## 1T-TaS2 (space group P-3m1), sheet, 1 layer
r2SCAN+D3(BJ) results
vacuum work function: 5.10 eV
experiment: TaS2 (P-3m1): work function = 5.2 eV

## RuCuAl$_{4}$ (space group No. 11), (100) facet, thickness t = 8.2 Å
GGA-PBE results
vacuum work function: 4.22 eV

## CaPd2Si2 (space group I4/mmm), (100) surface, 8.3 Å film
LDA results
vacuum work function: 4.15 eV

## HfWVC$_{3}$ (space group No. 156), (11-20) facet, thickness t = 6.3 Å
GGA-PBE results
vacuum work function: 3.92 eV

## NiAl$_{7}$ (space group No. 187), (11-20) facet, thickness t = 7.1 Å
GGA-PBEsol results
vacuum work function: 4.15 eV

## TiVO4 (space group Cmmm), (100) surface, 9.7 Å film
GGA-PBE results
vacuum work function: 5.85 eV

## HfS$_{2}$ (hafnium disulfide), neutral missing hafnium atom in a sheet, 36-atom simulation cell
GGA-PBEsol results
vacuum work function: 6.31 eV

## TiSi (titanium monosilicide) (space group No. 65), (010) facet, thickness t = 8.2 Å
r²SCAN results
vacuum work function: 3.52 eV

## NiSi (nickel monosilicide), film, in (001) orientation,, approx. thickness 8 Å, Ti instead of the outermost Ni
GGA-PBEsol results
vacuum work function: 3.83 eV

## ZrGa$_{3}$, film, in (100) orientation,, ≈10-Å-thick layer
GGA-PBEsol results
vacuum work function: 4.26 eV

## Au4Cu (space group C2/m), (001) surface, 5.8 Å film
GGA-PBE results
vacuum work function: 5.07 eV

## TaCo$_{3}$, film, in (0001) orientation,, ≈10-Å-thick layer
GGA-PBEsol results
vacuum work function: 5.01 eV

## NbWSi$_{4}$ (space group No. 65), (100) facet, thickness t = 6.9 Å
vdW-DF-cx results
vacuum work function: 4.12 eV

## CaF2-type platinum dialuminide, (111) facet, thickness t = 6.8 Å
PW91 results
vacuum work function: 4.15 eV

## TaNbN$_{2}$ (space group No. 44), (100) facet, thickness t = 10.1 Å
GGA-PBE results
vacuum work function: 4.73 eV

## GaAl$_{3}$ (space group No. 11), (100) facet, thickness t = 13.3 Å
PBEsol+D3(BJ) results
vacuum work function: 4.23 eV

## ZrMoN$_{2}$ (space group No. 187), (11-20) facet, thickness t = 8.9 Å
GGA-PBE results
vacuum work function: 3.74 eV

## TiTaCN (space group R3m), (11-20) surface, 6.1 Å film
r²SCAN results
vacuum work function: 3.79 eV

## FeB-type hafnium monosilicide, (100) facet, thickness t = 13.8 Å
GGA-PBE results
vacuum work function: 2.76 eV

## Sc$_{2}$Ni$_{2}$In (space group No. 127), (100) facet, thickness t = 10.6 Å
GGA-PBE results
vacuum work function: 3.32 eV

## pyrite iridium ditelluride, (001) facet, thickness t = 6.5 Å
GGA-PBE results
vacuum work function: 4.57 eV
experiment: IrTe2 (P-3m1): work function = 5.3 eV (single crystal, (001) face, 298 K, photoemission secondary-electron edge)

## NiB (space group Cmcm), (001) surface, 5.9 Å film
GGA-PBEsol results
vacuum work function: 5.26 eV

## pyrite-type silicon diphosphide (space group No. 205), (001) facet, thickness t = 5.7 Å
GGA-PBEsol results
remark: doubtful
vacuum work function: 4.79 eV

## dhcp cobalt (space group No. 194), (0001) facet, thickness t = 4.0 Å
r²SCAN results
vacuum work function: 4.98 eV
experiment: Co (hcp, P63/mmc): work function = 5.1 eV ((0001) face, 300 K, photoemission)